Computed values

monoclinic RbCr3P5O19 (Cm, monoclinic); PBE+U; largest local spin magnetic moment μ_spin: 2.570 μB
CdHgSeTe (P3m1), -0.5% uniaxial strain along [0001]; DFT (r2SCAN); average volume per atom: 32.2 Å3/atom
orthorhombic AlB3N3P (Imm2, orthorhombic), at 6 GPa; GW (G0W0 from PBE); calculated Eg: 1.80 eV
orthorhombic GaAlNP (Pmm2, orthorhombic), +1% biaxial strain in the (001) plane, other dimensions held; DFT-PBE (remark: doubtful); average DOS within approximately ±0.2 eV of the Fermi level: 0.029 states/eV per atom
2H-MoTe2 (P6_3/mmc, hexagonal), -1% biaxial strain in the (0001) plane; DFT (LDA); average volume per atom: 24.4 Å3/atom; vs expt.: unstrained MoTe2 (P63/mmc): volume 24.96 Å³/atom (diffraction)
GeSi4C (Imm2); DFT (LDA); formation energy per atom: 0.30 eV per atom
triclinic SiGe3N4O2 (P1, triclinic), -1.6% uniaxial strain along [010]; DFT-PBE; elastic strain energy: 1.811 meV per atom; uniaxial stress (+ tensile, − compressive): -2.497 GPa
monoclinic Co3Ni3Sn4TeS3 (Cm, monoclinic), -1.6% uniaxial strain along [010]; DFT-PBEsol; average volume per atom: 15.9 Å3/atom
orthorhombic Fe2Ni (Cmcm, orthorhombic); DFT-PBE; total magnetic moment per atom: 1.90 Bohr magnetons per atom
hexagonal close-packed Al; DFT-PBE; average DOS within approximately ±0.2 eV of the Fermi level: 0.413 states/eV per atom; mean carrier speed at the Fermi energy: 15.15 10⁵ m/s
PrVP (Pnma); DFT-PBE; a-axis length: 7.119 Å; unit-cell edge length b: 3.796 Å; lattice parameter c: 8.764 Å
tetragonal Ag2MnGeSe4 (I-42m, tetragonal); PET-OMat-S (machine-learned potential) (remark: not the ground state); formation energy per atom: -0.12 eV per atom
YScInN3 (P-3m1), +2% biaxial strain in the (0001) plane; DFT-PBE; mh* (harmonic average over directions): 0.597 m_0; mean in-plane stress σ∥ (positive = tensile): 7.126 GPa
TaTe2 (P63/mmc); rev-vdW-DF2; average DOS within approximately ±0.2 eV of the Fermi level: 0.954 states/eV per atom
monoclinic HfPtSe2Te2 (P2/m, monoclinic), at 1.5 GPa; DFT (r2SCAN); average volume per atom: 25.4 Å3/atom
2H-WS2 (P63/mmc); rev-vdW-DF2 (remark: without LO-TO splitting); highest optical phonon frequency at Γ: 437 1/cm; vs expt.: highest zone-centre phonon 438.3 cm⁻¹ (powder, 300 K, infrared reflectance)
tetragonal ZrO2, +1.2% biaxial strain in the (001) plane; DFT-PBE; relative change in the (001) interplanar spacing: -0.461 %
orthorhombic ordered GeS0.2Se0.8 (Immm, orthorhombic); DFT (r2SCAN); formation energy per atom: -0.14 eV per atom
orthorhombic KNO2 (Imm2, orthorhombic); PBEsol+D3 (remark: without LO-TO splitting); highest optical phonon frequency at Γ: 1312 1/cm
rhombohedral Ga4P2AsSb (R3m, rhombohedral), on the lattice of In4P2AsSb; MACE-MPA-0 (machine-learned potential); Hill shear modulus: 23.18 GPa; Hill Young's modulus EH: 46.98 GPa; C11: 53.26 GPa; C12: 4.44 GPa; C13: -1.83 GPa; C33: 39.49 GPa
monoclinic PtPdTe4 (P2_1/c, monoclinic), +2.4% uniaxial strain along [001]; DFT-PBEsol; average volume per atom: 23.9 Å3/atom
cubic PdNiAuZn (F-43m, cubic); DFT (r2SCAN) (remark: doubtful); average DOS within approximately ±0.2 eV of the Fermi level: 0.522 states/eV per atom
HfTi5N6 (P-1), -2.4% biaxial strain in the (100) plane; MACE-MPA-0 (machine-learned potential); elastic strain energy: 22.84 meV per atom; mean in-plane stress σ∥ (positive = tensile): -16.28 GPa
RuCoNi2Si8 (P2/m), +2.4% biaxial strain in the (001) plane; PET-OMat-S (machine-learned potential); average volume per atom: 14.0 Å3/atom